First-principles data

Compound & Space group & Case & expt. & Method & Calculated maximum gap around the Fermi energy [eV] & Calculated gap between the highest occupied and lowest unoccupied levels [eV] \\
\hline
ZnCdSe$_2$ & R3m & neutral V$_\text{Se}$ (next to 1 Cd and 3 Zn), +2% equibiaxial strain in (0001) ∥ cubic {111}, supercell size: 28 atoms & undoped ZnCdSe2 (alloy, F-43m): band gap 2.1 eV (experimental value quoted from Adachi's 2009 compilation) & PBE0@PBE & 2.958 & 2.958 \\
corundum-type In$_2$O$_3$ & - & - & band gap 3.0 eV (corundum type, approximate) & PBE0 & 3.447 & 3.447 \\
Zn$_2$MgO$_3$ & Cm & neutral V$_\text{O}$ (site 4 of 6), periodic cell with 36 atoms & Zn2MgO3 (alloy, P63mc): band gap 3.99 eV (film, optical transmission) & r2SCAN+rVV10 & 2.445 & 2.445 \\
ZnMgSSe & P3m1 & - & - & hybrid DFT (HSE06) & 2.747 & 2.747 \\
Ga$_3$InSe$_4$ & P3m1 & neutral In$_\text{i}$, 32-atom supercell at -1% (0001) epitaxial strain & - & rev-vdW-DF2 & 0.751 & 0.000 \\
BC$_2$N & P222$_1$ & ε$_{biaxial}$ = -0.8%, strain plane (010) & unstrained BC2N (phase not stated): band gap 2.0 eV & PBE0@PBE & 4.070 & 4.070 \\
HfSiC$_2$ & R3m & (0001) biaxial strain ε$_∥$ = +2.25%, ordered-cell indexing & - & HSEsol & 2.057 & 2.057 \\
TlAgTe & Pnma & neutral V$_\text{Te}$, periodic cell with 24 atoms & - & HSE06@PBE & 0.766 & 0.766 \\
ordered InGa0.5Al0.5O3 & P-6m2, hexagonal & - & - & PBE0 & 4.304 & 4.304 \\
Al$_4$Se$_3$S & P3m1 & - & - & hybrid DFT (HSE06) & 1.938 & 1.938 \\
Ga$_5$P$_4$As & Cm & neutral As$_\text{P}$ (site 3 of 4), periodic cell with 30 atoms & undoped GaP0.8As0.2 (alloy, F-43m): band gap 2.06 eV (polycrystal, indirect, photovoltaic and luminescence) & PBE0@PBE & 2.768 & 2.768 \\
Al$_3$GaSb$_2$As$_2$ & Amm2 & neutral Sb$_\text{i}$, periodic cell with 32 atoms & - & DFT (r2SCAN) & 0.278 & 0.000 \\